Computed values

At the r2SCAN level, BOYS (R3̄) (remark: without LO-TO splitting) shows a highest zone-center phonon of 1318 cm-1. At the r2SCAN level, CuAl₂AsSe₂ (I4̄m2) (remark: without LO-TO splitting) shows a highest zone-center phonon of 406 cm-1. At the r2SCAN level, K3MoO3(PO4) (C2/m) (remark: without LO-TO splitting) shows a highest zone-center phonon of 1141 cm-1. According to r2SCAN, magnesium aluminate spinel (remark: without LO-TO splitting) has a highest zone-center phonon of 770 cm-1. In experiments on it, the highest zone-centre phonon is 768 cm⁻¹ (cubic spinel, single crystal, confocal Raman). At the r2SCAN level, La2EuS4 (I-42d) (remark: without LO-TO splitting) shows a highest zone-center phonon of 283 cm-1. According to r2SCAN, M-yttrium tantalate (C2/c) (remark: without LO-TO splitting) has a highest zone-center phonon of 820 cm-1. As measured, it has a highest zone-centre phonon of 825 cm⁻¹ (powder, Raman at room temperature). At the r2SCAN level, Ba₂Ag(PO₄)₂ (C2/m) (remark: without LO-TO splitting) shows a highest zone-center phonon of 1103 cm-1. According to r2SCAN, IrSbS (Pca2₁) (remark: without LO-TO splitting) has a highest zone-center phonon of 364 cm-1. At the r2SCAN+rVV10 level, K₂InP₂S₇ (C2/m) (remark: without LO-TO splitting) shows a highest zone-center phonon of 633 cm-1. At the r2SCAN level, half-Heusler ScNiSb (F-43m) (remark: without LO-TO splitting) shows a highest zone-center phonon of 244 cm-1. At the r2SCAN level, La₃PdGa₅O₁₄ (lanthanum palladium gallium oxide) (P321) (remark: has imaginary modes; without LO-TO splitting) shows a highest zone-center phonon of 764 cm-1. At the r2SCAN+rVV10 level, Ba₂HfSeS₃ (Immm) (remark: without LO-TO splitting) shows a highest zone-center phonon of 355 cm-1. At the r2SCAN level, BeAs₂ (beryllium arsenide) (C2/c) (remark: without LO-TO splitting) shows a highest zone-center phonon of 599 cm-1. According to r2SCAN+U+rVV10, BaMnSn2F8 (P-1) (remark: has imaginary modes; without LO-TO splitting) has a highest zone-center phonon of 391 cm-1. At the r2SCAN+rVV10 level, Pd₂InF₈ (palladium indium fluoride) (C2/m) (remark: has imaginary modes; without LO-TO splitting) shows a highest zone-center phonon of 602 cm-1. According to r2SCAN, AgCu₅F₁₂ (silver copper fluoride) (P1̄) (remark: without LO-TO splitting) has a highest zone-center phonon of 530 cm-1. At the r2SCAN+rVV10 level, W3MoSe4S4 (P-6m2) (remark: without LO-TO splitting) shows a highest zone-center phonon of 429 cm-1. At the r2SCAN level, tricalcium uranate (R3̄) (remark: without LO-TO splitting) shows a highest zone-center phonon of 728 cm-1. At the r2SCAN+U level, MgCrSF₅ (P1̄) (remark: without LO-TO splitting) shows a highest zone-center phonon of 713 cm-1. At the r2SCAN level, Ag2RhF6 (P42/mnm) (remark: has imaginary modes; without LO-TO splitting) shows a highest zone-center phonon of 528 cm-1. According to r2SCAN, Sr₂Cu₂TeO₆Br₂ (P2₁/c) (remark: without LO-TO splitting) has a highest zone-center phonon of 701 cm-1. According to r2SCAN, half-Heusler NbIrSn (remark: without LO-TO splitting) has a highest zone-center phonon of 194 cm-1. According to r2SCAN+U, Sr₂Cr₃O₈ (strontium chromium oxide) (P1̄) (remark: without LO-TO splitting) has a highest zone-center phonon of 692 cm-1. According to r2SCAN, Na₄Ga₃Ge₃O₁₂(BH₄) sodalite (remark: without LO-TO splitting) has a highest zone-center phonon of 2390 cm-1. At the r2SCAN level, BaPr₂ZnO₅ (barium praseodymium zinc oxide) (I4/mcm) (remark: without LO-TO splitting) shows a highest zone-center phonon of 643 cm-1. According to r2SCAN, NaAlO2 (Pna21) (remark: without LO-TO splitting) has a highest zone-center phonon of 876 cm-1. At the r2SCAN level, BaSbF₅ (Pbcm) (remark: without LO-TO splitting) shows a highest zone-center phonon of 528 cm-1. According to r2SCAN, Pd₂ZrO₆ (palladium zirconium oxide) (P3̄1m) (remark: without LO-TO splitting) has a highest zone-center phonon of 728 cm-1. At the r2SCAN+rVV10 level, Ca₂CdSb₂ (calcium cadmium antimonide) (Pnma) (remark: without LO-TO splitting) shows a highest zone-center phonon of 236 cm-1. At the r2SCAN+rVV10 level, Mg(NH₃)₂Br₂ (Pnma) (remark: without LO-TO splitting) shows a highest zone-center phonon of 3521 cm-1. At the r2SCAN+rVV10 level, Mg(ClO₄)₂·2H₂O (C2/m) (remark: has imaginary modes; without LO-TO splitting) shows a highest zone-center phonon of 3799 cm-1. At the r2SCAN+U level, Sm₂Co(SO₄)₂(TeO₃)₂ (P1̄) (remark: without LO-TO splitting) shows a highest zone-center phonon of 1165 cm-1.